At the r2SCAN level, w-BN (-2.4% uniaxial strain parallel to [1-100]) shows a cell volume per atom of 6 Å3/atom. Measurements on unstrained BN (F-43m) find a volume of 5.91 Å³/atom (diffraction).

According to PET-OMAD-S (machine-learned potential), MgZnS2 [I41/amd] has a cell volume per atom of 17 Å3/atom.

At the LDA level, Ag2ZnSiSSe3 [#8] (-1.6% equibiaxial strain in (100)) shows a cell volume per atom of 22 Å3/atom.

According to r2SCAN, KPt2Se3 [#166] has a cell volume per atom of 26 Å3/atom.